According to r2SCAN+SOC, Au4In3Sn3Sb2 (R3m) has a density of states N(E) averaged over approximately EF ± 0.4 eV of 0.406 states/eV per atom.
At the r2SCAN meta-GGA level, U2Fe2Ga (P4/mbm) shows a density of states N(E) averaged over approximately EF ± 0.2 eV of 1.093 states/eV per atom.
At the WC level, Cr5B3 (I4/mcm) (under 12 GPa pressure) shows a density of states N(E) averaged over approximately EF ± 0.4 eV of 0.766 states/eV per atom.
According to LDA+U, NbVBr6 (Fm-3m) has a net spin moment of 0.25 μB/atom.
At the EAM (force field) level, Co2Pt2Ni3 (R-3m) shows a volume per atom of 12.0 Å³ per atom.
According to GGA-PBEsol, Sr2ZrPt3Sb4 (P-4m2) (+2.4% biaxial strain in the (001) plane, other dimensions held) has a density of states N(E) averaged over approximately EF ± 0.2 eV of 0.451 states/eV per atom and a mean in-plane stress (negative in compression) of 4.164 GPa.
At the GGA-PBEsol level, CsZnCdBO3Cl2 (R3) (under 1.5 GPa pressure) shows a volume per atom of 23.0 Å³ per atom.
At the HSE03 level, Sr2LiAgIn4Pb2 (Amm2) shows a computed VBM–CBM gap of 0.00 eV.
According to rVV10, Co2NiGa3 (P4/mmm) has a density of states N(E) averaged over approximately EF ± 0.2 eV of 0.508 states/eV per atom.
At the GGA-PBEsol level, Ru2PO5 (I4_1/amd) shows a density of states N(E) averaged over approximately EF ± 0.4 eV of 0.199 states/eV per atom.
At the r2SCAN meta-GGA level, Nb (Im-3m) (+3.6% shear, axes [110] and [001]) shows a computed VBM–CBM gap of 0.00 eV. In the lab, unstrained Nb (Im-3m) shows a band gap of 0 eV (a metal, no gap).
At the DFT-LDA level, MoRuSi (P-6m2) (on the lattice of MoRuGe) shows a density of states N(E) averaged over approximately EF ± 0.2 eV of 0.389 states/eV per atom and an average vF of 5.131 10⁵ m/s.
At the EAM (force field) level, Co5Pt4Ni (Pmmm) shows a compression modulus of 212 GPa.
At the r2SCAN meta-GGA level, RbBaHgBi (F-43m) shows an effective mass of electrons of 0.20 m₀.
According to GGA-PBEsol, Sr2Pt6Sn (C2/m) (lattice parameters set to Sr2Ni6Sn values) has a density of states N(E) averaged over approximately EF ± 0.2 eV of 0.295 states/eV per atom.
At the GGA-PBEsol level, TaRu (Cmcm) shows a density of states N(E) averaged over approximately EF ± 0.2 eV of 0.648 states/eV per atom and an average vF of 4.107 10⁵ m/s.
According to DFT-LDA, Cd2In3MnS8 (R-3m) (on the lattice of Mg2In3MnS8) has a computed VBM–CBM gap of 0.00 eV.
At the GGA-PBEsol level, AgAuGa2S4 (P222_1) shows a hole effective mass (harmonic mean over directions) of 0.214 m₀.
According to r2SCAN meta-GGA, ZnGeO3 ilmenite has an effective mass of electrons of 0.25 m₀.
According to HSE06 hybrid DFT, ordered In0.6Al0.2Ga0.2P0.2As0.8 (C2) ((100) in-plane biaxial strain of -1.5%) has a computed VBM–CBM gap of 1.19 eV.
At the GGA-PBEsol level, HfCoCu4 (F-43m) shows a ΔEf of -0.07 eV/atom.
According to r2SCAN meta-GGA, VCu3 (Fm-3m) has an a-axis lattice constant of 5.753 Å, a crystallographic density Dx of 8.429 g/cm³, a mean distance to the closest neighbouring atom of 2.491 Å and a shortest Cu–X distance (X any atom) of 2.491 Å.
At the DFT-LDA level, AuCu3-type PuAl3 (remark: not the ground state) shows a volume per atom of 18.3 Å³ per atom.
At the GGA-PBEsol level, Mg2Pd6B (Fm-3m) shows a ΔEf of -0.61 eV/atom.
At the HSE06 hybrid DFT level, ordered In0.5Ga2.5BP4 (R3m) (under uniaxial strain of +1.6% in the [0001] direction, other dimensions fixed) shows a computed VBM–CBM gap of 0.82 eV.
At the GGA-PBEsol level, IrCu3 (C2/m) ((001) in-plane biaxial strain of -1%) shows a computed VBM–CBM gap of 0.00 eV.
According to SCAN+rVV10, Sn3PbO8 (Pm) (under biaxial strain of +2% in the (001) plane, other dimensions fixed) has an energy at which optical absorption first reaches 10 per micrometre of 2.357 eV, a reflectance at 589 nm of 18.71 %, a n(589 nm) of 2.459, a 589 nm extinction coefficient of 0.367, a n(193 nm) of 1.910 and a 193 nm extinction coefficient of 0.643.
According to HSE06 hybrid DFT, Li2RuO3 (C2/c) (ordered C2 structure with 56% unlike-atom pairs) has a net spin moment of 0.33 μB/atom.
At the GGA-PBEsol level, CrNiSi (Pnma) (udud magnetic order) shows a largest local magnetic moment (spin contribution) of 1.373 μB, a relative energy (ferromagnetic start = 0) of 78.94 meV per Cr atom and a density of states N(E) averaged over approximately EF ± 0.4 eV of 1.069 states/eV per atom.
At the SOGGA11 level, Pt2Cu3Al2 (R3m) (remark: doubtful: it includes the strain energy of another functional's geometry) shows a ΔEf of -0.24 eV/atom.
At the r2SCAN+D3(BJ)-ATM level, TaTe2 (R3m) (under 6 GPa pressure) shows a volume per atom of 24.4 Å³ per atom. In experiments on TaTe2 (C2/m) at ambient pressure, the volume is 26.32 Å³/atom (diffraction).
At the rVV10 level, C10H24P2O4 (C2/m) (+2% uniaxial strain along [001]) shows an effective mass of electrons of 1.94 m₀.